First-principles data

formula & space group & case & theory & remark & result & experiment \\
\hline
HgZn$_2$Be$_7$Te$_{10}$ & C2, no. 5 & - & r2SCAN+rVV10 & - & largest eigenvalue of κ$_{lat}$ (r2SCAN, phonon BTE, T = 300 K) 7.35 W/(m K) & - \\
α-CF4 & C2/c & - & BSE on r2SCAN & - & carbon K-edge XANES linear dichroic signal 1.40 Mb; E$_{CBM}$ − E$_{peak}$ for the first C K-edge XANES peak (BSE) 6.1 eV & - \\
CrB$_2$P$_4$ & P6$_3$/mmc, no. 194 & - & HSE06 & - & volume per atom 12.9 A^3/atom & - \\
MoI3 & Pmmn & (011) surface & r2SCAN+rVV10 & - & IP 5.84 eV & - \\
Mg$_4$NiO$_5$ & I4/mmm, no. 139 & - & r2SCAN+U & - & calculated density 4.23 g/cm³; E$_{compound}$ − E$_{competing}$ phases 5 meV/atom & - \\
MgMoO4 & F-43m & - & r²SCAN & - & bulk modulus B 49 GPa & - \\
ScTiNbB6 & P63/mmc & - & r²SCAN & - & electron-phonon resistivity at 300 K 8.0 μΩ·cm & - \\
TiV$_2$C$_3$ & I4/mmm, no. 139 & - & r²SCAN & - & ΔH$_f$ -0.67 eV per atom & - \\
Sr$_2$SnO$_4$ & Pbam, no. 55 & - & HSE06 & - & calculated energy band gap 4.13 eV & Sr2SnO4 (Cmce): optical gap 4.6 eV (roughly, at an unstated temperature, by optical absorption) \\
CuBe2CoO4 & P-3m1 & temperature: 300 & r2SCAN+U & - & largest principal value of the r2SCAN+U BTE lattice thermal conductivity tensor at 300 K 154.07 W/(m K); directionally averaged isotopically pure lattice thermal conductivity κ$_{lat}$ at 300 K from the Boltzmann transport equation with r²SCAN+U 126.77 W/(m K); four-phonon contribution to the total scattering rate of heat-carrying phonons at 300 K (BTE, r2SCAN+U) 5.7 %; Λ$_{50}$ (r2SCAN+U phonon BTE, 300 K) 84.3 nm; BTE-calculated LTC along the a axis at 300 K using r2SCAN+U 154.07 W/(m K); lattice thermal conductivity along the b axis at 300 K (BTE, r2SCAN+U) 154.07 W/(m K) & - \\
CdZnAs4 & Cc & - & r²SCAN & - & volume per atom 25.3 A^3/atom & - \\
Rb3TlNd4Te8 & R-3m & temperature: 300 & Boltzmann equation in r2SCAN+rVV10 & - & average κ$_L$ at 300 K (BTE, r2SCAN) 1.03 W/(m K); minimum principal component of κ$_{ph}$(300 K) from the BTE at the r²SCAN level 0.90 W/(m K); lattice thermal conductivity anisotropy ratio κ$_{max}$/κ$_{min}$ at 300 K (BTE, r2SCAN) 1.21; mean relative phonon linewidth at 300 K (dispersion-corrected r2SCAN) 2.6 % & - \\
CaSn$_2$O$_5$ & Cmcm, no. 63 & - & Boltzmann equation in r2SCAN & - & off-diagonal fraction κ$_{OD}$/κ$_L$ at 300 K (BTE, r2SCAN) 8.16 %; lattice thermal conductivity anisotropy ratio κ$_{max}$/κ$_{min}$ at 300 K (BTE, r2SCAN) 1.23; minimum principal component of κ$_{ph}$(300 K) from the BTE at the r²SCAN level 4.29 W/(m K); mean ratio of phonon line width to phonon frequency at 300 K (DFT-BTE, r2SCAN) 3.15 %; average κ$_L$ at 300 K (BTE, r2SCAN) 4.67 W/(m K); average lattice thermal conductivity at 300 K for a grain size of 20 nm (r2SCAN) 2.7 W/(m K) & - \\
Zn$_7$Ga$_{24}$O$_4$N$_{26}$ & Imm2, no. 44 & - & r²SCAN & - & bulk modulus B 93 GPa & - \\
Bi$_2$S$_3$ & P$\bar{3}$m1, no. 164 & - & optB88-vdW & - & ΔH$_f$ -0.42 eV per atom & Bi2S3 (orthorhombic, Pnma): formation enthalpy -143.1 kJ/mol (298 K) \\
Ac$_4$As$_3$ & I$\bar{4}$3d, no. 220 & - & r2SCAN+rVV10 & - & net magnetization 0.25 Bohr magnetons per atom & - \\
Ba2YAlO5 & P21/m & (10-1) surface & r²SCAN & may be polar & surface energy per unit area 2.05 J/m^2 & - \\
FeCo$_2$Si$_6$ & I4/mmm, no. 139 & - & r²SCAN & - & net magnetization 0.00 Bohr magnetons per atom & - \\
stannite Cu2ZnGeSe4 & I-42m & - & HSE06 & - & ΔH$_f$ -0.49 eV per atom & - \\
NiCr$_2$O$_7$ & P2$_1$/c, no. 14 & - & r2SCAN+U & - & ΔH$_f$ -1.55 eV per atom & - \\
LiZnGa & P6$_3$/mmc, no. 194 & (0001) face & r²SCAN & - & surface energy per unit area 0.62 J/m^2 & - \\
ZnAl$_2$SnSb$_4$ & I$\bar{4}$2m, no. 121 & - & r²SCAN & - & calculated energy band gap 0.63 eV & - \\
Lu$_3$NbOs$_4$ & Im$\bar{3}$m, no. 229 & - & r2SCAN+rVV10 & - & shear modulus μ 98 GPa; Young's modulus E 252 GPa & - \\
Sc$_3$In$_2$Te$_6$ & C2/m, no. 12 & - & r2SCAN+rVV10 & - & volume per atom 30.8 A^3/atom & - \\
TiAlGe & Cmcm, no. 63 & - & r²SCAN & - & pressure coefficient of the highest zone-center phonon frequency 4.50 cm⁻¹ per GPa; −∂ln ω/∂ln V of the highest-frequency phonon at Γ 1.39; pressure-induced shift rate of the highest-frequency Raman peak 4.50 cm⁻¹ per GPa; smallest zone-centre mode Grüneisen parameter γ$_i$ (ω > 50 cm⁻¹) 1.39; bulk modulus from hydrostatic compression 116 GPa; maximum phonon frequency ω$_{max}$ at the Gamma point (no NAC) 376 cm⁻¹ & - \\
ZrCoSn & P-62m & - & r2SCAN, from the Fermi surface & - & mean plasma energy ħω_p 1.77 eV & - \\
TlSbS$_2$ & P2$_1$/c, no. 14 & - & r²SCAN & - & volume per atom 29.6 A^3/atom & TlSbS2 (P-1): volume 26.66 Å³/atom (diffraction) \\
GaAl$_2$BO$_6$ & Pna2$_1$, no. 33 & - & r²SCAN & - & bulk modulus B 222 GPa & - \\
CuAlGeSiAs$_4$ & Pc, no. 7 & - & HSE06 & - & ΔH$_f$ -0.22 eV per atom & - \\
Y$_4$AsS$_3$ & I4/mmm, no. 139 & - & r2SCAN, from the optical spectrum & - & intraband plasma energy ħω_p 5.71 eV & - \\
TaW & Cmmm, no. 65 & - & r²SCAN & - & net magnetization 0.00 Bohr magnetons per atom & - \\
La$_3$GaO$_6$ & Cmc2$_1$, no. 36 & - & derived from first-order quasi-harmonic phonons in HSE06 (with r2SCAN's k-mesh correction) & - & thermoelastic relaxation strength Δ$_{TE}$ (HSE06, T = 300 K) 14.58 parts per thousand & - \\